First-principles data

As measured, GaAs (F-43m) has a volume of 22.59 Å³/atom (diffraction). SCAN gives wurtzite GaAs in P63mc a volume of 22.7 Å³ per atom.
MACE-MPA-0+D3(BJ) (machine-learned potential) predicts that Al$_{3}$InAs$_{4}$ in P$\bar{4}$3m, cubic (uniaxial strain ∥ [110]: +0.5%) has a volume of 24.1 Å³ per atom.
DFT (PBE) predicts that TiSi2O6 in C2 (-0.5% biaxial strain in the (100) plane) (remark: doubtful) has a hole mass (harmonic mean over directions) of 3.073 m_e.
PET-OMat-S (machine-learned potential) gives GaAl$_{3}$Sb$_{4}$ in R3m, rhombohedral (+1.5% equibiaxial strain in (0001)) a volume of 30.9 Å³ per atom.
DFT (PBE) predicts that AlN in F$\bar{4}$3m, cubic (+0.75% equibiaxial strain in (111)) has an energy relative to the unstrained cell of 1.774 meV/atom and a mean in-plane stress, positive in tension of 3.505 GPa.
DFT (PBEsol) gives Cd$_{5}$ZnS$_{5}$Se in P31m, trigonal (remark: doubtful) a mean electronic relative permittivity of 6.488 and a long-wavelength refractive index (mean over directions) of 2.547.
DFT (PBEsol) predicts that CoNi2Cu2 in R3m (-1.5% biaxial strain in the (0001) plane) has a calculated band gap of 0.00 eV.
PBE+U predicts that NaAgMnF$_{6}$ in P4$_{2}$nm, tetragonal has a net magnetic moment of 0.33 μB per atom.
DFT-LDA predicts that Cu$_{2}$InGaSe$_{4}$ in I$\bar{4}$, tetragonal has a volume of 22.7 Å³ per atom.
RPBE predicts that a sheet of SnSiS2Se2 (remark: doubtful) has an ionization potential of 5.34 eV.
DFT (PBEsol) gives Ba$_{3}$ZrHf$_{2}$O$_{9}$ in P4/mmm, tetragonal (remark: doubtful) a hole mass (harmonic mean over directions) of 1.205 m_e.
DFT (PBE) gives Ag$_{2}$Hf$_{2}$O$_{5}$ in P4/mmm, tetragonal (with the lattice vectors of Na$_{2}$Hf$_{2}$O$_{5}$) a mean distance to the nearest neighbour of 2.167 Å and a mean distance from the Ag site to its first shell of neighbours of 3.020 Å.
Experimentally, AlF3 (R-3c) has a = 4.931, c = 12.446 Å (powder X-ray diffraction) and a density of 3.1 g/cm³ (trigonal). DFT (PBE) gives α-AlF3 in R-3c a lattice constant a of 5.052 Å, a lattice constant c of 12.61 Å, a density of 3.001 g/cm³, a mean distance to the nearest neighbour of 1.822 Å, a shortest distance from Al to its first shell of neighbours of 1.822 Å and a longest distance from Al to its first shell of neighbours of 1.822 Å.
DFT (r2SCAN) predicts that Al$_{5}$GaN$_{6}$ in P3m1, trigonal has a volume of 10.6 Å³ per atom.
PET-OMAD-S (machine-learned potential) gives a sheet of Sn2ZnO3 (remark: without LO-TO splitting) a highest zone-center phonon frequency of 542 cm⁻¹.
Measurements on Nb2O5 (orthorhombic, Pbam) find a band gap of 3.5 eV. HSE06@PBE predicts that Nb$_{2}$O$_{5}$ in Pmmn, orthorhombic has a calculated smallest direct gap of 5.062 eV.